DFT results

PdHfSi (No. 216) by DFT (PBEsol) => elastic stiffness c44 83.59 GPa, Poisson's ratio (Voigt–Reuss–Hill average) 0.321, polycrystalline P-wave velocity 5.061 km/s, transverse elastic wave velocity in the polycrystal 2.596 km/s, ΘD (elastic) 330.4 K
MgSnN2 (R-3m) by PET-OMat-S (machine-learned potential) => elastic stiffness c44 89.94 GPa, Poisson's ratio (Voigt–Reuss–Hill average) 0.206, polycrystalline P-wave velocity 6.921 km/s, transverse elastic wave velocity in the polycrystal 4.213 km/s, ΘD (elastic) 612.9 K
ferroelectric NbLiO3 by PET-OMAD-S (machine-learned potential) => elastic stiffness c44 60.85 GPa, Poisson's ratio (Voigt–Reuss–Hill average) 0.243, polycrystalline P-wave velocity 6.566 km/s, transverse elastic wave velocity in the polycrystal 3.826 km/s, ΘD (elastic) 576.7 K [lab value: C44 = 60 GPa (single crystal, constant field), Poisson's ratio = 0.25, longitudinal speed of sound = 6.672 km/s (trigonal, single crystal, 298 K, Hill average of single-crystal constants, adiabatic, ultrasonic pulse), transverse speed of sound = 3.57 km/s, Debye temperature = 560 K (calorimetric, approximate; same value from elastic constants)]
TiHfN2 (No. 187) by PET-OMAD-S (machine-learned potential) => elastic stiffness c44 120.5 GPa, Poisson's ratio (Voigt–Reuss–Hill average) 0.245, polycrystalline P-wave velocity 6.577 km/s, transverse elastic wave velocity in the polycrystal 3.821 km/s, ΘD (elastic) 579.3 K
GaAl2P2As (I-4m2) by PET-MAD-S 1.6 (machine-learned potential) => elastic stiffness c44 59.12 GPa, Poisson's ratio (Voigt–Reuss–Hill average) 0.246, HV (empirical estimate) 6.865 GPa, polycrystalline P-wave velocity 6.299 km/s, transverse elastic wave velocity in the polycrystal 3.656 km/s, ΘD (elastic) 436.4 K
CsCl-type CdSr by DFT (r2SCAN) => elastic stiffness c44 21.52 GPa, unscreened plasma energy averaged over polarisation directions 5.193 eV, direction-averaged ρλ 13.81 10⁻¹⁶ Ω m², Poisson's ratio (Voigt–Reuss–Hill average) 0.243, polycrystalline P-wave velocity 3.131 km/s, transverse elastic wave velocity in the polycrystal 1.824 km/s
B2 RuTi by DFT (PBEsol) => elastic stiffness c44 92.96 GPa, unscreened plasma energy averaged over polarisation directions 4.965 eV, direction-averaged ρλ 14.54 10⁻¹⁶ Ω m², Poisson's ratio (Voigt–Reuss–Hill average) 0.287, polycrystalline P-wave velocity 6.669 km/s, transverse elastic wave velocity in the polycrystal 3.645 km/s
TiTaC (No. 160) by PET-OMat-S (machine-learned potential) => elastic stiffness c44 25.45 GPa, Poisson's ratio (Voigt–Reuss–Hill average) 0.370, polycrystalline P-wave velocity 4.937 km/s, transverse elastic wave velocity in the polycrystal 2.240 km/s, ΘD (elastic) 314.6 K
Ga2AsN (No. 115) by DFT (PBEsol) => elastic stiffness c44 69.01 GPa, Poisson's ratio (Voigt–Reuss–Hill average) 0.297, HV (empirical estimate) 7.444 GPa, polycrystalline P-wave velocity 5.434 km/s, transverse elastic wave velocity in the polycrystal 2.921 km/s, ΘD (elastic) 382.1 K
SiSe2 (P41212) by PET-OMAD-S (machine-learned potential) => elastic stiffness c44 26.01 GPa, Poisson's ratio (Voigt–Reuss–Hill average) 0.153, polycrystalline P-wave velocity 3.103 km/s, transverse elastic wave velocity in the polycrystal 1.986 km/s, ΘD (elastic) 221.7 K
AlLi (No. 227), lattice fixed to that of LiZn by optB86b-vdW => elastic stiffness c44 73.72 GPa, Poisson's ratio (Voigt–Reuss–Hill average) 0.242, polycrystalline P-wave velocity 8.280 km/s, transverse elastic wave velocity in the polycrystal 4.829 km/s, ΘD (elastic) 655.7 K
face-centered cubic Au by DFT (r2SCAN) => elastic stiffness c44 26.10 GPa, unscreened plasma energy averaged over polarisation directions 9.128 eV, direction-averaged ρλ 8.539 10⁻¹⁶ Ω m², Poisson's ratio (Voigt–Reuss–Hill average) 0.443, polycrystalline P-wave velocity 3.095 km/s, transverse elastic wave velocity in the polycrystal 0.991 km/s [lab value: C44 = 42 GPa (cubic, single crystal, 296.5 K), plasma energy = 8.7 eV, Poisson's ratio = 0.42, longitudinal speed of sound = 3.24 km/s (approximate), transverse speed of sound = 1200 m/s (293 K, hard-drawn)]
ferroelectric LiTaO3 (R3c) by DFT (PBEsol) => elastic stiffness c44 97.43 GPa, Poisson's ratio (Voigt–Reuss–Hill average) 0.218, polycrystalline P-wave velocity 5.836 km/s, transverse elastic wave velocity in the polycrystal 3.504 km/s, ΘD (elastic) 526.5 K [lab value: C44 = 96.8 GPa (single crystal, 298 K), Poisson's ratio = 0.207 (trigonal, 298 K, Hill average of measured adiabatic single-crystal elastic constants), longitudinal speed of sound = 6.19 km/s, transverse speed of sound = 3.514 km/s (trigonal, 298 K, Hill average of measured adiabatic single-crystal elastic constants), Debye temperature = 452 K (diffraction, tantalum-rich crystal, X-ray Debye-Waller factor)]
InAlAsSb (P3m1) by PET-OMAD-S (machine-learned potential) => elastic stiffness c44 21.79 GPa, Poisson's ratio (Voigt–Reuss–Hill average) 0.292, HV (empirical estimate) 3.769 GPa, polycrystalline P-wave velocity 4.157 km/s, transverse elastic wave velocity in the polycrystal 2.254 km/s, ΘD (elastic) 244.8 K
BaPb2As2 (P-3m1) by DFT (PBEsol) => elastic stiffness c44 18.64 GPa, Poisson's ratio (Voigt–Reuss–Hill average) 0.405
AlIn2As3 (No. 119) by PET-OMAD-S (machine-learned potential) => elastic stiffness c44 36.68 GPa, Poisson's ratio (Voigt–Reuss–Hill average) 0.294, HV (empirical estimate) 4.142 GPa, polycrystalline P-wave velocity 4.314 km/s, transverse elastic wave velocity in the polycrystal 2.328 km/s, ΘD (elastic) 260.1 K
In4P3Bi (No. 121) by PET-OMAD-S (machine-learned potential) => elastic stiffness c44 33.29 GPa, Poisson's ratio (Voigt–Reuss–Hill average) 0.295, polycrystalline P-wave velocity 3.909 km/s, transverse elastic wave velocity in the polycrystal 2.107 km/s, ΘD (elastic) 230.6 K
GaScCu2O4 (No. 166), (1+1) SL by DFT (PBEsol) => elastic stiffness c44 23.79 GPa, Poisson's ratio (Voigt–Reuss–Hill average) 0.352, polycrystalline P-wave velocity 6.446 km/s, transverse elastic wave velocity in the polycrystal 3.082 km/s, ΘD (elastic) 454.2 K
NiCu2Hg (P4/mmm) by PET-OMAD-S (machine-learned potential) => elastic stiffness c44 65.91 GPa, Poisson's ratio (Voigt–Reuss–Hill average) 0.347, polycrystalline P-wave velocity 4.200 km/s, transverse elastic wave velocity in the polycrystal 2.034 km/s, ΘD (elastic) 288.7 K
Al2InP2As (No. 156) by GFN1-xTB (tight binding) => elastic stiffness c44 21.16 GPa, Poisson's ratio (Voigt–Reuss–Hill average) 0.323, HV (empirical estimate) 3.975 GPa, polycrystalline P-wave velocity 5.240 km/s, transverse elastic wave velocity in the polycrystal 2.679 km/s, ΘD (elastic) 313.9 K
Cu3Pt2 (No. 164) by EAM (force field) => elastic stiffness c44 10.29 GPa, Poisson's ratio (Voigt–Reuss–Hill average) 0.470
ZrHfCSi (No. 123) by MACE-MPA-0 (machine-learned potential) => elastic stiffness c44 68.52 GPa, Poisson's ratio (Voigt–Reuss–Hill average) 0.240, polycrystalline P-wave velocity 5.956 km/s, transverse elastic wave velocity in the polycrystal 3.483 km/s, ΘD (elastic) 454.2 K
rock-salt BaS (Fm-3m) by DFT (PBEsol) => elastic stiffness c44 18.24 GPa, Poisson's ratio (Voigt–Reuss–Hill average) 0.265, polycrystalline P-wave velocity 4.297 km/s, transverse elastic wave velocity in the polycrystal 2.432 km/s, ΘD (elastic) 253.9 K
MgPb2S3 (No. 164) by PET-OMAD-S (machine-learned potential) => elastic stiffness c44 50.98 GPa, Poisson's ratio (Voigt–Reuss–Hill average) 0.238, polycrystalline P-wave velocity 4.136 km/s, transverse elastic wave velocity in the polycrystal 2.425 km/s, ΘD (elastic) 282.1 K